| Compound | Space group | Case | observed | Functional | Remark | Result |
|---|---|---|---|---|---|---|
| V2CoGa | No. 71 | - | - | r2SCAN meta-GGA | - | DOS within ~0.2 eV of E_F 0.912 states/eV per atom; average band velocity magnitude at E_F 2.558 10⁵ m/s |
| Pb2CoWO6 | No. 225 | - | - | r2SCAN meta-GGA | - | V/N 12.6 Å3/atom |
| Ru3CoCu6Al2 | No. 8 | under uniaxial strain of +3% in the [010] direction | - | r2SCAN meta-GGA | - | DOS within ~0.4 eV of E_F 0.546 states/eV per atom; spin polarisation of the electronic states near the Fermi level -10.46 %; largest on-site spin moment 2.054 μB |
| WFeRu6 | No. 123 | +2.25% [001]/[110] shear strain | - | DFT (PBEsol) | not the ground state | average nearest-neighbour interatomic distance 2.604 angstrom; shortest Ru–neighbor distance in the first coordination shell 2.577 angstrom; d_max from Ru to its first coordination shell 2.756 angstrom |
| VS | No. 216 | - | - | TPSS | - | DOS within ~0.2 eV of E_F 0.415 states/eV per atom; average band velocity magnitude at E_F 4.807 10⁵ m/s; spin polarisation of the electronic states near the Fermi level -22.83 %; largest on-site spin moment 1.909 μB |
| SrNiBr6 | No. 148 | - | - | HSE06 hybrid DFT | - | V/N 29.8 Å3/atom |
| Pb5S2I6 | No. 12 | - | - | r2SCAN+rVV10 | - | formation enthalpy -0.92 eV atom⁻¹ |
| LaFe2Ge | No. 194 | - | - | PET-OMat-S (machine-learned potential) | without LO-TO splitting | top zone-centre optical mode 288 cm⁻¹ |
| Ba2HgAs2 | No. 36 | biaxially strained by -1.6% in the (001) plane | - | GW (G0W0 from r2SCAN) | - | calculated lowest direct band-gap energy E_dir 0.548 eV |
| 3R-CaSi2 | No. 166 | - | band gap = 0 eV (3-layer polytype, metallic, no gap) | r2SCAN meta-GGA | - | calculated band gap 0.00 eV |
| CaRhAs | P213 | at 2 GPa | - | DFT-LDA | - | calculated band gap 0.00 eV |
| Cd2Al2Se3Te2 | P-3m1 | - | - | r2SCAN+D3(BJ) | - | V/N 27.1 Å3/atom |
| Ga4NAs2Sb | R3m | - | - | vdW-DF2 | doubtful: it includes the strain energy of another functional's geometry | formation enthalpy 0.04 eV atom⁻¹ |
| A15 Ta3Sn | - | - | - | HSE03 | - | DOS within ~0.2 eV of E_F 0.870 states/eV per atom |
| α-Bi2O3 | No. 14 | under uniaxial strain of +2% in the [100] direction | - | DFT (PBEsol) | - | effective mass of electrons 0.80 mₑ |
| TiNi3Si2 | No. 187 | at the lattice parameters of VNi3Si2 | - | r2SCAN meta-GGA | - | DOS within ~0.2 eV of E_F 0.530 states/eV per atom; spin polarisation of the electronic states near the Fermi level 15.38 %; largest on-site spin moment 0.404 μB |
| K2SiS3 | No. 12 | - | - | DFT (PBEsol) | - | static dielectric constant κ 8.0 |
| CoPt3Ti3Al | No. 21 | - | - | DFT (PBEsol) | - | crystallographic density D_x 11.66 g/cm^3; average nearest-neighbour interatomic distance 2.590 angstrom; unit cell dimension a 5.491 angstrom; unit-cell edge length b 7.617 angstrom; lattice constant c 5.550 angstrom; average distance from the Pt site to its 12 nearest neighbors 2.746 angstrom |
| MgPb3S4 | R-3m | - | - | r2SCAN meta-GGA | - | effective mass of electrons 0.29 mₑ |
| Al4SnSiTe2 | I-4 | +1% biaxial strain in the (001) plane | - | SOGGA11-X | - | calculated band gap 3.13 eV |
| MnO3Cl | No. 36 | at p = 2 GPa | - | rVV10 | - | V/N 15.2 Å3/atom |
| LaY2Co2B2O3 | No. 139 | biaxially strained by -0.5% in the (001) plane | - | PBEsol+DMFT | - | calculated band gap 0.00 eV |
| TlAlF6 | No. 148 | - | - | WC | doubtful: it includes the strain energy of another functional's geometry | formation enthalpy -2.62 eV atom⁻¹ |
| Li2MnZrSe4 | No. 10 | AFM, alternating (100) planes | - | r2SCAN meta-GGA | - | V/N 20.5 Å3/atom |